Calculated properties

GGA-PBE predicts that monoclinic Si4N4SO (space group Cm, monoclinic) (remark: doubtful) has a hole effective mass (harmonic mean over directions) of 2.286 m_e. When unstrained Cu2O (cuprite, Pn-3m) is measured, the hole mass is 0.7 m_e (single crystal, 1.2 K, magneto-absorption up to 32 T with exciton level fit). GGA-PBE gives Cu2O (space group Pn-3m) (+1.5% shear strain between [001] and [110]) a hole effective mass (harmonic mean over directions) of 0.446 m_e, a strain energy per atom of 0.078 meV atom⁻¹ and a tangential stress of 0.115 GPa. LDA predicts that trigonal ordered MoS0.5Se1.5 (space group P3m1, trigonal) has a hole effective mass (harmonic mean over directions) of 1.084 m_e. GGA-PBEsol gives monoclinic CdAl2Se2Te2 (space group C2, monoclinic) (under biaxial strain of -1.5% in the (001) plane) a hole effective mass (harmonic mean over directions) of 0.296 m_e, a strain energy per atom of 3.027 meV atom⁻¹ and an average in-plane stress (tensile positive) of -1.092 GPa. LDA gives trigonal Cs4WTeO6 (space group P3, trigonal) (shear strain of +4.5% between the [1-100] and [11-20] directions) (remark: doubtful) a hole effective mass (harmonic mean over directions) of 1.258 m_e. GGA-PBE predicts that cubic Sr3GeSe4 (space group Pm-3m, cubic) has a hole effective mass (harmonic mean over directions) of 0.145 m_e. GGA-PBE predicts that monoclinic MnSiCO (space group Cm, monoclinic) (under biaxial strain of -0.75% in the (001) plane) has a hole effective mass (harmonic mean over directions) of 1.190 m_e, a maximum local spin moment of 4.036 μB, a strain energy per atom of 1.471 meV atom⁻¹ and an average in-plane stress (tensile positive) of -2.618 GPa. r²SCAN predicts that orthorhombic HfZrSi2O8 (space group Amm2, orthorhombic) has a hole effective mass (harmonic mean over directions) of 1.493 m_e. GGA-PBEsol gives tetragonal SrPbTi2O6 (space group P4/mmm, tetragonal) (remark: doubtful) a hole effective mass (harmonic mean over directions) of 1.334 m_e. LDA (VWN) gives trigonal ScGe2SbTe5 (space group P3m1, trigonal) a hole effective mass (harmonic mean over directions) of 0.135 m_e. r2SCAN+D3(BJ) gives K2NaAsCl6 (space group Fm-3m) (at 2 GPa) a hole effective mass (harmonic mean over directions) of 2.085 m_e. PBE+D3(BJ) predicts that β-bismuth monoiodide has a hole effective mass (harmonic mean over directions) of 0.506 m_e.